Calculated properties

* rock-salt LiCl (1 1 0) (space group No. 225), film thickness 16.1 Å: HSE06@PBE theoretical minimum direct band gap 6.401 eV [observed: bulk LiCl (NaCl structure, Fm-3m): band gap = 9.4 eV]
* Ga4InP3As2 (space group No. 8): PBEsol lowest optical-branch frequency at the BZ center (negative for an imaginary mode) 54.33 cm-1
* LaAgOS (space group P4/nmm), (100) surface, 4.0 Å film: PBE+D3(BJ) ionization potential (IP) 4.80 eV
* Fe2As (space group No. 129): MACE-MPA-0 (machine-learned potential) mean atomic volume 13.0 Å3/atom [observed: volume = 13.10 Å³/atom (diffraction)]
* WTaSi4 (1 0 0) (space group No. 12), film thickness 16.0 Å: PBE N(E) within ~0.2 eV of EF 0.418 states/eV per atom
* TiZr2HfO8 (space group No. 82), neutral vacant zirconium site (4-fold site), calculated in a cell of 24 atoms: mBJ cell spin magnetic moment 4 μ_B, largest atomic spin magnetic moment 0.752 μ_B
* MoW2Nb2 (space group No. 12): PET-MAD-S 1.6 (machine-learned potential) (remark: without LO-TO splitting) highest Γ-point phonon frequency 206 cm-1
* ReMoS3Te (space group No. 156), substitutional selenium on the tellurium site, site fraction 1/4: PBE+D3(BJ) a-axis length 3.163 angstrom, lattice constant c 12.68 angstrom, average distance from the dopant site to its 3 nearest neighbors 2.560 angstrom, relative change in volume per atom -0.456 %
* Al5Nb (10-10) (space group No. 182), film thickness 8.7 Å: PBE ⟨dNN⟩ 2.731 angstrom, height difference between the highest and lowest nuclei in the film 7.132 angstrom, min. internuclear distance 2.695 angstrom
* ordered Sb2Se0.5Te2.5 (space group No. 8), substitutional silicon on the antimony site (site 3 of 4), 12.5% Si-doped: r2SCAN a-axis length 21.32 angstrom, cell length b 4.213 angstrom, lattice constant c 7.272 angstrom, average distance from the dopant site to its 6 nearest neighbors 2.983 angstrom, relative change in volume per atom -2.385 %
* wurtzite InP (10-10), film thickness 14.5 Å: PBE ⟨dNN⟩ 2.546 angstrom, height difference between the highest and lowest nuclei in the film 12.67 angstrom, min. internuclear distance 2.471 angstrom
* defect chalcopyrite Ga2ZnSe4 (space group No. 82): r2SCAN E_form -0.77 eV/atom
* alpha-Ta2C (space group P-3m1), F substituting for C, 1 in 9: r2SCAN N(E) within ~0.4 eV of EF 0.361 states/eV per atom
* NbScSi2 (0 1 0) (space group No. 26), film thickness 15.6 Å: LDA theoretical bandgap 0.00 eV
* YSc2N3 (space group I4/mmm), (110) surface, 4.6 Å film: PBEsol ionization potential (IP) 2.96 eV
* PdPtSi (space group No. 119): PBE mean atomic volume 15.8 Å3/atom